Computed values

Task: estimate the PBEsol result for FePt2Ni (P4/mmm) (+0.5% uniaxial strain along [100]).
Answer: density of states within about 0.2 eV of the Fermi level 0.920 states/eV per atom, spin polarisation near the Fermi level -55.06 %, largest spin moment on one atom 3.113 μB, energy relative to the unstrained cell 0.203 meV/atom and uniaxial stress, positive in tension 1.048 GPa

Q: What does GW (G0W0@HSE06) give for B4BiAsSb2 (Amm2) (+1.6% biaxial strain in the (001) plane, other dimensions held)?
A: The onset of strong absorption (10 per μm) is 2.983 eV, the reflectance at 589 nm is 32.03 %, the refractive index at 589 nm is 3.606, the extinction coefficient at 589 nm is 0.073, the refractive index at 193 nm is 2.171 and the extinction coefficient at 193 nm is 3.162.

Q: What does HSE06 give for NiVO4 (P2/c) (on the lattice of FeVO4)?
A: The largest spin moment on one atom is 1.339 μB.

Q: What does HSE06 give for Pb2SnSTe2 (I4/mmm) (at 1.5 GPa)?
A: The computed band gap is 0.46 eV.

Q: What does MACE-MPA-0 (machine-learned potential) give for Li2NiBr5 (Cm)?
A: The volume is 27.1 Å³/atom.

When Ag2CO3 (P21/m) is measured, a = 4.852, b = 9.553, c = 3.255 Å (diffraction structure refinement, on the paper's own axes) and the density is 6.1 g/cm³.
Task: estimate the PBEsol result for monoclinic silver carbonate.
Answer: lattice constant a 3.131 Å, lattice constant b 9.591 Å, lattice constant c 4.940 Å, density 6.201 g/cm³, mean distance to the nearest neighbour 1.589 Å and β of the conventional cell 95.57 °

Task: estimate the PBEsol result for manganese hexafluorotitanate (MnTiF6) (P-1) (-3% biaxial strain in the (010) plane, other dimensions held).
Answer: net magnetic moment 0.00 μB/atom

Task: estimate the LDA result for RhAu (I41/amd) (on the lattice of RhNi).
Answer: density of states within about 0.2 eV of the Fermi level 1.399 states/eV per atom and mean Fermi velocity 3.159 10⁵ m/s